When Nb₃CrZn₂C (No. 227) is calculated with PBEsol, the G-modulus is 116 GPa and the Young's modulus is 287 GPa. We ran r²SCAN on the (101) surface of Sm₄AsS₃ (No. 12) and found that its specific surface energy is 0.7 J m-2. When Ag₂CuF₆ (No. 10) is calculated with r²SCAN, the largest site-resolved magnetic moment is 1.03 μ_B, the magnetization is 0.00 T and the min(E_non-FM) − E_FM is -43 meV per magnetic atom. When TaVPt₆ (No. 123) is calculated with r²SCAN, the largest site-resolved magnetic moment is 1.54 μ_B, the magnetization is 0.00 T, the absolute spin polarisation at the Fermi level is 0.00 % and the min(E_non-FM) − E_FM is -21 meV per magnetic atom. When Ga₂HfO₅ (No. 36) is calculated with r²SCAN, the formation enthalpy is -2.6 eV/atom. We ran r²SCAN+U on In₂CrO₃ (No. 147) (remark: the magnetic order is undecided) and found that its largest site-resolved magnetic moment is 2.48 μ_B, its magnetization is 0.41 T, its absolute spin polarisation at the Fermi level is 7 % and its min(E_non-FM) − E_FM is 0.0 meV per magnetic atom. When KGd4H3Br8 (P-6m2) is calculated with r²SCAN, the energy gain ΔE of the spin-spiral (SS) state vs. the lowest collinear state is 1.5 meV per magnetic atom, the real-space periodicity of the spiral magnetic order is 10 angstrom, the deviation from collinearity of the nearest mutually rotated spins in the spin spiral is 60 degrees and the spin-spiral rotation angle per unit length is 371 ° per nm. When Mg₃Si₂S₆ (No. 163) is calculated with r²SCAN+rVV10, the net spin moment is 0.0 μB/atom. When Mg₃Si₄(BF₄)₆F₁₆ (No. 147) is calculated with G0W0 with the Bethe-Salpeter equation (from r²SCAN), the theoretical optical band gap (G0W0-BSE) is 11.36 eV, the G0W0-BSE energy of the first direct exciton is 11.39 eV and the theoretical electron–hole binding energy counted in the optical gap E_opt is 2.58 eV. We ran HSE06+D3 on Al₂TiS₄ (No. 115) and found that its net spin moment is 0.0 μB/atom. When SbAs (No. 55) is calculated with r²SCAN+rVV10, the G-modulus is 16 GPa and the Young's modulus is 40 GPa. When InWN3 (Cmme) is calculated with HSE06, the theoretical minimum vertical gap between the valence and conduction bands is 1.94 eV. We ran PBEsol on Cr2P (Pnma) and found that its density ρ is 6.53 g cm⁻³, its decomposition energy ΔE_d (compound minus competing phases) is 44 meV atom⁻¹ and its density of states at the Fermi energy is 0.88 per eV per atom. We ran r²SCAN on the (0001) surface of HfNbMn₃Ga (No. 186) and found that its specific surface energy is 2.0 J m-2. When V₂MoSe₆ (No. 63) is calculated with r²SCAN+rVV10, the net spin moment is 0.0 μB/atom. We ran HSE06 on KAl23O34 (Amm2) and found that its theoretical electronic band gap is 3.9 eV. When PaNiAg4 (F-43m) is calculated with r²SCAN, the volume per atom is 18 Å^3/atom. We ran r²SCAN on Bi2O3 (P63mc) and found that its theoretical electronic band gap is 2.0 eV. As measured, Bi2O3 (α, monoclinic, P21/c) has a band gap of 2.8 eV. When RuCu₃Si₃ (No. 164) is calculated with r²SCAN, the net spin moment is 0.0 μB/atom. We ran a learned potential, on a structure that the potential relaxed and DFT didn't on Cs₂SrTe₂O₇ (No. 156) and found that its volume of the MLFF-optimized structure without DFT optimization is 23.25 Å^3/atom, its E_f (MLIP energy and geometry, not DFT-relaxed) is -1.807 eV/atom and its ΔE_MLIP vs. competing phases (MLIP-relaxed, not DFT-relaxed) is 61 meV atom⁻¹. When GdAlO₃ (No. 167) is calculated with r²SCAN, the theoretical minimum vertical gap between the valence and conduction bands is 4.58 eV. In the lab, GdAlO3 (Pnma) shows an optical gap of 7.08 eV (host exciton energy). We ran r²SCAN+U+rVV10 on MnSnVO6 (P2/c) and found that its density ρ is 5.64 g cm⁻³ and its decomposition energy ΔE_d (compound minus competing phases) is 26 meV atom⁻¹. We ran r²SCAN+rVV10 on Mg2(SO4)S (P2/c) and found that its theoretical electronic band gap is 3.7 eV. We ran r²SCAN+DMFT at 600 K with a fixed double counting on La₄Co₅Ru (No. 5) (double counting: fixed, bands: r2scan, kelvin: 600) and found that its relative DMFT spectral weight of the magnetic ions at the poorer gap edge (taken as 0 for no gap or a gap set by a wide band) is 0.00 %.